DFT results

HSE06 gives LaNbO4 [#12] a computed energy band gap of 4.67 eV. In experiments on LaNbO4 (monoclinic fergusonite, C2/c), the band gap is 4.35 eV (powder, UV-vis diffuse reflectance). PBEsol predicts that SnHf2SiO8 [#10] has an electron effective mass of 0.44 m_e. LDA predicts that Cd2HgZn3S6 [#156] (remark: doubtful: it includes the strain energy of another functional's geometry) has a heat of formation of -0.69 eV/atom. PBEsol gives Ni5AuSn6 [#148] (-1.5% biaxial strain parallel to (0001)) a volume per atom of 17.4 Å^3/atom. PET-OMat-S (machine-learned potential) predicts that MgPdTe [F-43m] has a Hill shear modulus of 13.14 GPa, an aggregate Young's modulus Y (VRH) of 37.20 GPa, an elastic tensor component C11 of 85.64 GPa, an elastic tensor component C12 of 66.82 GPa, an elastic tensor component C44 of 16.44 GPa and a Poisson's ratio (Hill) of 0.415. PBEsol gives Nb2Mo3Al [#166] a volume per atom of 16.4 Å^3/atom. HSE06 gives Mg3Sb2O8 [R-3m] a computed energy band gap of 3.22 eV. rev-vdW-DF2 predicts that Ag2ZnSiS2TeSe [#8] has a volume per atom of 24.2 Å^3/atom. PET-MAD-S 1.6 (machine-learned potential) predicts that InAl3As4 [#215] ([001] axis strained uniaxially by +0.8%) has a volume per atom of 24.3 Å^3/atom. r2SCAN gives CdSn4S5 [#79] a volume per atom of 24.9 Å^3/atom. PBEsol gives BaMg2Au [Cmcm] a Hill shear modulus of 19.90 GPa, an aggregate Young's modulus Y (VRH) of 50.07 GPa, a Poisson's ratio (Hill) of 0.258, an aggregate compressional wave velocity V_P of 3.228 km/s, a transverse elastic wave velocity in the polycrystal of 1.842 km/s and an elastic Debye temperature θ_D of 202.9 K. HSE06 gives scheelite-type CaZnF4 a computed energy band gap of 7.76 eV. rVV10 gives Ti3S3Se2Te [#146] (remark: without LO-TO splitting) an ω_max(Γ) of 339 cm-1. HSE06 predicts that TaNi [#129] has a volume per atom of 14.2 Å^3/atom. PBEsol predicts that Sr3TiSn2O9 [#164] has a mean electronic dielectric constant ε_∞ of 4.730, an isotropically averaged refractive index n(λ → ∞) of 2.175 and a birefringence (n_e − n_o) of -0.012. r2SCAN gives B2 CoFe [Pm-3m] (-2% biaxial strain in the (111) plane) a volume per atom of 11.1 Å^3/atom. In the lab, unstrained CoFe (Pm-3m) shows a volume of 11.66 Å³/atom (diffraction).